* Ag5Al3 (space group #123): PBEsol average volume per atom 16.0 Å3/atom
* ZrNi6P4 (space group #187): r2SCAN formation energy from the elements -0.67 eV atom⁻¹
* Zn8S6SeTe (space group R3m): PBEsol formation energy from the elements -0.72 eV atom⁻¹
* SrPtSn2Si (space group #107): MS1 average volume per atom 23.2 Å3/atom
* BeAl2Te2Se2 (space group #1): PET-OMat-S (machine-learned potential) shear modulus (VRH average) 25.57 GPa, Young's modulus (Voigt–Reuss–Hill average) 62.77 GPa, Γ-point frequency of the computational cell's topmost phonon branch 466.6 cm-1, mixing enthalpy with respect to I-4 BeAl2Te4 and I-4 BeAl2Se4 14.80 meV/atom, Poisson's ratio (Voigt–Reuss–Hill average) 0.228, longitudinal wave speed c_L in a polycrystal 4.096 km s⁻¹
* B2 CoAl (space group Pm-3m), +2% biaxial strain in the (111) plane: EAM (force field) energy difference ΔE with respect to the unstrained lattice 7.358 meV/atom, average in-plane normal stress (+ tensile, − compressive) 4.240 GPa
* Ti2WSi6 (space group C222): rVV10 (remark: doubtful: it includes the strain energy of another functional's geometry) formation energy from the elements -0.36 eV atom⁻¹
* CaLaLiS3 (space group C2/m): r²SCAN+rVV10 average volume per atom 23.0 Å3/atom
* Ti3RuRh2 (space group P4/mmm): HSE06 (remark: without LO-TO splitting) highest phonon wavenumber at q = 0 (without LO–TO splitting) 279 cm-1
* GaPSSe3 (space group P1): PBEsol direction-averaged hole mass m_h (harmonic mean) 0.594 m₀, shear modulus (VRH average) 14.70 GPa, Young's modulus (Voigt–Reuss–Hill average) 36.02 GPa, Poisson's ratio (Voigt–Reuss–Hill average) 0.225, longitudinal wave speed c_L in a polycrystal 3.156 km s⁻¹
* LuGaAl2Se6 (space group #160): r2SCAN calculated band gap 0.93 eV
* fcc Pt, +3% uniaxial deformation along [111]: GFN1-xTB (tight binding) average volume per atom 17.2 Å3/atom [experiment: unstrained Pt (Fm-3m): volume 15.09 Å³/atom (diffraction)]
* Ga7P2As3Sb2 (space group #160): r2SCAN formation energy from the elements -0.36 eV atom⁻¹
* ordered In0.25Ga0.75P (space group #160): GFN1-xTB (tight binding) average volume per atom 23.2 Å3/atom
* NiAuPb2 (space group P-3m1), -3.6% biaxial strain in the (10-10) plane: PET-MAD-S 1.6 (machine-learned potential) energy difference ΔE with respect to the unstrained lattice 20.90 meV/atom, average in-plane normal stress (+ tensile, − compressive) -4.441 GPa
* LiZrRhSn (space group #216): PBEsol (remark: without LO-TO splitting) highest phonon wavenumber at q = 0 (without LO–TO splitting) 392 cm-1